Compound, Symmetry, System, experiment, Theory, Remark, Result
Pb6SSe3Te2, "Pm, #6", -1.5% [001] uniaxial strain, -, DFT (PBEsol), -, average volume per atom 29.4 Å³/atom
SnGeCS, "R3m, #160", at a pressure of 8 GPa, -, PET-OMAD-S (machine-learned potential), -, average volume per atom 17.0 Å³/atom
AuTlMn3O8, "Cm, #8", -, -, DFT (PBEsol), -, "⟨dNN⟩ (Tl site, 6-fold coordination) 2.337 Å"
VSnS4, "P3m1, #156", -, -, PBE+D3(BJ), -, formation energy per atom -0.67 eV/atom
CaO (calcium oxide), -, ε_biax = +3% in the (001) plane, "unstrained CaO (Fm-3m): volume = 13.92 Å³/atom (300 K, diffraction)", PET-MAD-S 1.6 (machine-learned potential), -, average volume per atom 14.5 Å³/atom
CaMgNH, "I41md, #109", -, -, DFT (PBE), -, static dielectric constant ε0 92.0
Pb4Sb2S5Te2, "R-3m, #166", -, -, vdW-DF-cx, -, theoretical E_gap 0.26 eV
beta-Si3N4, P63/m, started as P63/m, "volume = 10.39 Å³/atom (150 K, diffraction)", DFT-LDA, -, average volume per atom 10.3 Å³/atom
Y2Ru3Ni, R-3m, +3% biaxial strain in the (11-20) plane, -, DFT (PBEsol), -, average volume per atom 17.0 Å³/atom
VMnP, "P4/nmm, #129", -, -, DFT (PBEsol), -, DOS within ~0.2 eV of EF 0.791 states/eV per atom; DOS spin polarization near EF -27.59 %; highest spin moment of any atom 1.464 Bohr magnetons
15R-silicon carbide, -, -, electron mass = 1 m_e (15R), revTPSS, -, effective mass of electrons 0.33 m₀
AuVO2, R-3m, +0.75% uniaxial strain along [0001], -, PBE+D3(BJ), -, average volume per atom 13.4 Å³/atom
Ge2Si, "P3m1, #156", -2% [11-20] uniaxial strain, -, Tersoff (force field), -, average volume per atom 21.5 Å³/atom
FeSb2, I4/mcm, -0.5% uniaxial strain along [001], -, MACE-MPA-0 (machine-learned potential), -, E_strain 0.162 meV atom⁻¹; tension-positive uniaxial stress -0.505 GPa
Li8PbO6 (octalithium plumbate), "R-3, #148", +0.8% [0001] uniaxial strain, -, DFT (PBEsol), -, theoretical direct band gap 2.626 eV
Al3TaO7, "C2221, #20", -, -, r2SCAN meta-GGA, doubtful: it includes the strain energy of another functional's geometry, formation energy per atom -2.86 eV/atom
Rh3Te8, R-3, -0.75% uniaxial strain along [1-100], -, PW91, -, DOS within ~0.4 eV of EF 0.366 states/eV per atom; E_strain 0.410 meV atom⁻¹; tension-positive uniaxial stress -0.734 GPa
PtPdSi, F-43m, -3% uniaxial strain along [001], -, DFT (PBE), -, D_calc 11.63 g/cc; mean nearest-neighbor separation 2.482 Å; min. Pd–1NN distance 2.482 Å; longest Pd–X distance (X = first-shell neighbor) 2.482 Å; avg. transverse strain εT 1.305 %
Fe2Co3Pt, Cmmm, "+1.6% biaxial strain in the (100) plane, other dimensions held", -, DFT (PBEsol), -, mean nearest-neighbor separation 2.444 Å; min. Pt–1NN distance 2.498 Å; longest Pt–X distance (X = first-shell neighbor) 2.880 Å
Al2NP, "P-3m1, #164", -, -, PW91, -, theoretical E_gap 0.00 eV
Ru5Pt, "P-6m2, #187", -, -, r2SCAN meta-GGA, -, average volume per atom 13.8 Å³/atom
ScTaO4 (scandium tantalate), "Cmmm, #65", constrained to the AlTaO4 lattice, -, HSE06 hybrid DFT, -, theoretical direct band gap 4.303 eV
Nb4IrCu3, P4/mmm, on the lattice of Zr4IrCu3, -, DFT (PBEsol), -, "mean nearest-neighbor separation 2.802 Å; ⟨dNN⟩ (Nb site, 8-fold coordination) 2.804 Å"
ordered Mo0.5W0.5Te2, -, "two-dimensional structure, under an in-plane biaxial strain of -0.75%", -, Stillinger-Weber (force field), -, wavenumber of the lowest-lying optical phonon at the Brillouin zone centre (negative if imaginary) 87.99 cm-1